First-principles data

| formula | symmetry | case | theory | remark | result | lab value |
|---|---|---|---|---|---|---|
| (11-20)-oriented trigonal LaAuAsH surface | P3m1 | d_slab = 8.7 Å | sX-LDA | - | calculated minimum direct energy gap 0.998 eV | - |
| tetragonal MgCuP | P4/nmm | - | LAK | - | calculated minimum direct energy gap 1.170 eV | - |
| (110)-oriented monoclinic AuO surface | P21/c | d_slab = 14.0 Å | HISS | - | calculated minimum direct energy gap 1.174 eV | - |
| tetragonal ordered PbS0.6Se0.4 | I4/mmm | - | r²SCAN+rVV10 | - | calculated minimum direct energy gap 0.523 eV | - |
| monoclinic Cu2HfS3 | P21/m | - | rev-vdW-DF2 | - | calculated minimum direct energy gap 0.625 eV | - |
| (11-20)-oriented trigonal InSiO3 surface | P-31m | d_slab = 9.5 Å | HISS | - | calculated minimum direct energy gap 4.467 eV | - |
| rhombohedral CBiO3 | R-3m | sheet, 2 monolayers | rVV10 | - | calculated minimum direct energy gap 2.007 eV | - |
| (110)-oriented orthorhombic BaHfSe3 surface | Cmcm | d_slab = 10.0 Å | HSE06 | - | calculated minimum direct energy gap 2.260 eV | - |
| orthorhombic ordered Sn0.5Si0.5O2 | Cmmm | - | HSE06@PBE | - | calculated minimum direct energy gap 4.127 eV | - |
| hexagonal YAlCO | P63mc | - | r²SCAN+D3(BJ) | - | calculated minimum direct energy gap 2.500 eV | - |
| (100)-oriented orthorhombic AgInS2 surface | Pmn21 | d_slab = 8.2 Å | HSE06 | - | calculated minimum direct energy gap 2.187 eV | bulk AgInS2 (chalcopyrite, I-42d): band gap 1.9 eV |
| Ga2BP3 | Cm | (010) surface, 10.9 Å film | HISS | - | calculated minimum direct energy gap 1.950 eV | - |
| Cs2In2As2S | - | (110) film, ~12 Å thick, indexed on the ordered crystal's axes, outermost Cs replaced by Rb | HSE12 | - | calculated minimum direct energy gap 2.049 eV | - |
| monoclinic Ag2CdP2S6 | C2/c | sheet, 2 monolayers | rVV10 | - | calculated minimum direct energy gap 1.631 eV | bulk Ag2CdP2S6 (C2/c): band gap 2.49 eV (298 K, diffuse reflectance) |
| triclinic CsHS2O7 | P-1 | - | HISS+SOC | - | calculated minimum direct energy gap 8.473 eV | - |
| (100)-oriented tetragonal ordered Zr0.5Ti0.5O2 surface | P-421m | d_slab = 4.7 Å | HSE06 | - | calculated minimum direct energy gap 5.329 eV | bulk Zr0.5Ti0.5O2 (alloy, Pbcn): band gap 3.65 eV (diffuse reflectance at room temperature) |
| Ra2GeO4 | I4/mmm | (001) surface, 20.0 Å film | HSE12s | - | calculated minimum direct energy gap 3.251 eV | - |
| (11-20)-oriented rhombohedral In2Al2BAs5 surface | R3m | d_slab = 8.0 Å | HISS | - | calculated minimum direct energy gap 2.029 eV | - |
| (010)-oriented orthorhombic Bi2Se2Te surface | Immm | d_slab = 8.7 Å | HISS+SOC | - | calculated minimum direct energy gap 0.574 eV | bulk Bi2Se2Te (alloy, R-3m): band gap 0.25 eV (ARPES at 10-80 K) |
| tetragonal Sr2TeH2 | I4/mmm | - | HSE06 | - | calculated minimum direct energy gap 2.658 eV; hole effective mass (harmonic mean over directions) 0.601 m₀ | - |
| (100)-oriented orthorhombic Ca2MgAsSb surface | Cmc21 | d_slab = 6.6 Å | PBEsol | - | calculated minimum direct energy gap 0.321 eV | - |
| tetragonal Fr2AsOF5 | I4mm | - | r2SCAN | - | calculated minimum direct energy gap 4.082 eV | - |
| (10-10)-oriented hexagonal CsH surface | P63/mmc | d_slab = 14.9 Å | SCAN | doubtful | calculated minimum direct energy gap 2.084 eV | CsH (Fm-3m): band gap 4.4 eV (at zero pressure) |
| CsRhSe2 | P-3m1 | - | HSE06 | - | calculated minimum direct energy gap 2.154 eV | - |
| monoclinic Ba3Sc2Bi4 | C2/m | - | HSE06 | - | calculated minimum direct energy gap 0.985 eV | - |
| (100)-oriented tetragonal GaAl2BN4 surface | I-4 | d_slab = 4.2 Å | PBEsol | - | calculated minimum direct energy gap 1.514 eV | - |
| (100)-oriented tetragonal RaBe2P2 surface | I4/mmm | d_slab = 9.4 Å | HSE06 | - | calculated minimum direct energy gap 0.742 eV | - |
| (010)-oriented monoclinic ordered Cd0.5Zn0.5S0.5Se0.5 surface | Pm | d_slab = 18.1 Å | HSE06 | - | calculated minimum direct energy gap 2.462 eV | Cd0.5Zn0.5S0.5Se0.5 (wurtzite, P63mc): band gap 2.45 eV (film, 300 K, optical transmission) |
| tetragonal ZnCN2 | I-42d | - | HSE06 | - | calculated minimum direct energy gap 5.250 eV | - |
| (100)-oriented orthorhombic Ga2AlP2Sb surface | Imm2 | d_slab = 8.0 Å | HSE06 | - | calculated minimum direct energy gap 2.035 eV | - |
| (001)-oriented monoclinic UPb2TeO8 surface | P21/c | d_slab = 11.9 Å | TASK | - | calculated minimum direct energy gap 2.462 eV | - |
| BiAsSe | Pnma | (110) surface, 7.0 Å film | mBEEF | - | calculated minimum direct energy gap 0.505 eV | - |